First-principles data

MnSe (manganese monoselenide) (space group I-4m2) (ε_biax = -3.6% in the (110) plane) was studied in SevenNet-0 (machine-learned potential) (remark: doubtful), where its average volume per atom equals 26 Å³ per atom. In the lab, unstrained MnSe (P63mc) shows a volume of 24.70 Å³/atom (diffraction).